According to WC, Sc4In2GaAlN8 (Cm) has a volume per atom of 11.1 Å³/atom. According to SevenNet-0 (machine-learned potential), ordered Mg0.4Cd0.6Te (R3m) has a volume per atom of 35.6 Å³/atom. According to DFT-PBEsol, ordered Ag3In0.5Ga0.5 (P4/mmm) has a volume per atom of 16.9 Å³/atom. At the DFT (LDA) level, ordered Si0.5Ge0.5O2 (P2_1) shows a volume per atom of 13.7 Å³/atom. At the DFT-PBE level, CsRbScInF6 (F-43m) shows a volume per atom of 20.7 Å³/atom. According to SevenNet-l3i5 (machine-learned potential), GaScP2O8 (P-4) has a volume per atom of 18.0 Å³/atom. At the DFT-PBEsol level, NiCo3 (P4/mmm) shows a volume per atom of 10.4 Å³/atom. At the DFT (LDA) level, fcc Ag shows a volume per atom of 16.0 Å³/atom. As measured, it has a volume of 16.87 Å³/atom (diffraction). At the PET-OMat-S+D3(BJ) (machine-learned potential) level, Sb6STe8 (C2/m) shows a volume per atom of 30.8 Å³/atom. At the SevenNet-l3i5 (machine-learned potential) level, ordered ZnSe0.8Te0.2 (I-4m2) shows a volume per atom of 24.8 Å³/atom. At the DFT-PBE level, YSc2Al2N5 (C2/m) shows a volume per atom of 11.1 Å³/atom. According to DFT-r2SCAN, IrSe2 (C2/m) has a volume per atom of 19.6 Å³/atom. In experiments on IrSe2 (Pnma), the volume is 19.35 Å³/atom (diffraction).